## F6MnSn (P-1), at the lattice parameters of CuSnF6
r²SCAN results
remark: without LO-TO splitting
maximum zone-center phonon frequency (no LO-TO splitting): 595 cm^-1

## ordered Cd0.5Hg0.5Se0.75S0.25 (C2)
TPSS results
remark: doubtful: it includes the strain energy of another functional's geometry
enthalpy of mixing ΔH_mix from the I-42d end members CdHgSe2 and CdHgS2: 2.534 meV atom⁻¹

## O4SrY (Cm)
MACE-MPA-0 (machine-learned potential) results
shear modulus (VRH average): 29.67 GPa
Young's modulus (Voigt–Reuss–Hill average): 79.21 GPa
Poisson's ratio (Voigt–Reuss–Hill average): 0.335
longitudinal acoustic velocity (polycrystalline average): 5.246 km s⁻¹
transverse wave speed cT in a polycrystalline solid: 2.614 km s⁻¹
Debye temperature from elastic constants: 351.5 K

## As2B4InP3 (R3m), external pressure of 6 GPa
PBEsol results
lowest ω_opt(Γ) (< 0 if imaginary): 27.56 cm^-1

## TiC (P6/mmm)
v2-sregTM results
theoretical bandgap energy: 0.00 eV

## SrGe4O9 (C2)
vdW-DF3-opt1 results
V/N: 12.5 Å3/atom
expt.: SrGe4O9 (P321): volume = 12.60 Å³/atom (293 K, diffraction)

## Ge4SiSn7 (P3m1), ε_biax = +2.4% in the (0001) plane
PBEsol results
V/N: 30.4 Å3/atom

## Au2O6ScY (P2/m)
GW (G0W0@HSE06) results
theoretical minimum direct band gap: 2.704 eV

## LaCuO3 (R-3c), -1.5% biaxial strain in the (10-10) plane, other dimensions held
LDA results
D(E) averaged from about 0.2 eV below to about 0.2 eV above EF: 0.250 states/eV per atom
energy difference ΔE with respect to the unstrained lattice: 6.892 meV atom⁻¹
average of the two in-plane principal stresses (tension taken as positive): -6.942 GPa

## HfSe (P4/nmm)
rVV10 results
D(E) averaged from about 0.4 eV below to about 0.4 eV above EF: 0.542 states/eV per atom
largest normal-mode wavenumber at the simulation cell's Brillouin-zone center: 208.0 cm^-1

## ordered Lu2In0.5Ga0.5N3 (P2/m)
r²SCAN results
formation energy per atom: -1.35 eV atom⁻¹

## SrBe2P2 (P-3m1)
PET-OMat-S (machine-learned potential) results
incompressibility: 72 GPa

## ordered Ca0.75Sr0.25O (Cmmm)
optPBE-vdW results
V/N: 15.0 Å3/atom

## CHfNTi (R3m)
PBEsol results
ρλ figure of merit for basal-plane transport: 9.618 10⁻¹⁶ Ω m²
ρλ along the c-axis: 9.084 10⁻¹⁶ Ω m²

## ordered MgS0.25Te0.75 (R3m)
PBEsol results
lowest ω_opt(Γ) (< 0 if imaginary): 28.36 cm^-1

## Nb2PSi (P4mm)
PBEsol results
electrical resistivity at 300 K: 27.4 micro-ohm cm

## Mg4S5Sr (C2/m)
r²SCAN results
CBM effective mass: 0.52 m0

## delafossite CoO2Pt
r2SCAN+rVV10 results
D(E) averaged from about 0.2 eV below to about 0.2 eV above EF: 0.112 states/eV per atom

## Ag2BaZn (R-3m)
r²SCAN results
ρλ figure of merit for basal-plane transport: 12.51 10⁻¹⁶ Ω m²
ρλ along the c-axis: 28.58 10⁻¹⁶ Ω m²

## zircon LuO4V, ε_biax = +1.6% in the (001) plane
PBEsol results
V/N: 12.9 Å3/atom
expt.: unstrained LuO4V (I41/amd): volume = 12.80 Å³/atom (298 K, diffraction)

## Au2Ba2In (Immm)
r²SCAN results
remark: doubtful: two programs disagree under PBEsol
c-axis length: 9.765 Å

## Al3BN2P2 (P3m1)
PBEsol results
lowest ω_opt(Γ) (< 0 if imaginary): 86.54 cm^-1

## F6InNaSn (P312), (0001) plane strained biaxially by +1%, remaining dimensions unchanged
HSE06 results
theoretical minimum direct band gap: 4.725 eV
energy difference ΔE with respect to the unstrained lattice: 0.700 meV atom⁻¹
average of the two in-plane principal stresses (tension taken as positive): 0.565 GPa

## W7Ru (C2/m)
r²SCAN results
volumetric mass density: 18.40 g/cm³
mean nearest-neighbour distance: 2.703 Å
unit cell dimension a: 5.470 Å
b lattice parameter: 8.895 Å
c-axis length: 5.463 Å
angle β between the conventional lattice vectors a and c: 109.5 deg

## AgBrCl3Ga (P1), uniaxially strained by +1% along [100]
r²SCAN results
remark: without LO-TO splitting
maximum zone-center phonon frequency (no LO-TO splitting): 360 cm^-1

## K2NbO6Sb (Fm-3m)
vdW-DF3-opt1 results
V/N: 12.6 Å3/atom

## IO6ScSn (P312), ε_biax = -1.2% in the (0001) plane
PBEsol results
energy difference ΔE with respect to the unstrained lattice: 2.990 meV atom⁻¹
average of the two in-plane principal stresses (tension taken as positive): -2.848 GPa

## Mg3PtSi2Y3 (P-62m)
optB88-vdW results
D(E) averaged from about 0.2 eV below to about 0.2 eV above EF: 0.411 states/eV per atom

## Cd3HgSe6Zn2 (Cm)
LDA results
remark: doubtful: the gap is so narrow that the bands may be crossed or inverted
theoretical bandgap energy: 0.04 eV

## BiClSe (P3m1)
HSE03 results
theoretical bandgap energy: 1.84 eV

## ordered W0.8Mo0.2N (P-6m2)
PBEsol results
remark: without LO-TO splitting
maximum zone-center phonon frequency (no LO-TO splitting): 491 cm^-1

## Al2NbTi (Fm-3m)
PBEsol results
theoretical bandgap energy: 0.00 eV